Simulation summary

According to DFT (LDA), cadmium at the palladium position in Cu1 Pd2 Sc1 (space group P4/mmm, tetragonal) (1 in 16) has a mean density of states in a window of roughly ±0.4 eV centred on E_F of 0.527 states/eV per atom. According to DFT-r2SCAN, L12 AuCu3 has an enthalpy of formation of -0.05 eV atom⁻¹. As measured, AuCu3 (Pm-3m) has a formation enthalpy of -0.074 eV/atom (320 K). According to DFT-r2SCAN, the (001) surface of Au8Cu (space group I4/mmm) (7.9 Å film) has a surface energy γ of 1.13 J m⁻². At the DFT-PBEsol level, a neutral Ni-on-Ge antisite in YNiGe (space group Pnma) (24-atom cell) shows a mean density of states in a window of roughly ±0.4 eV centred on E_F of 0.628 states/eV per atom. At the DFT (LDA) level, a neutral vacancy on the nitrogen sublattice in Al1 C1 N1 Ti3 (space group P-3m1, trigonal) (48-atom cell, from the pure elements) (remark: doubtful: it includes the strain energy of another functional's geometry) shows a formation energy E_f of 4.96 eV. At the DFT-PBEsol level, a film, in (001) orientation, of indium diiodide (about 11 Å thick, with Cl for the outermost I) shows a VBM depth below vacuum of 6.20 eV. At the DFT-PBEsol level, In substituting for Zn in Ag9Zn2Ga (space group P4/mmm) (1 in 4) shows a mean density of states in a window of roughly ±0.4 eV centred on E_F of 0.298 states/eV per atom. According to DFT-r2SCAN, the neutral nitrogen interstitial in Pd9 Ta2 V1 (space group P4/mmm, tetragonal) (24-atom cell) (remark: not the ground state) has a maximum host-atom displacement of 0.257 Å.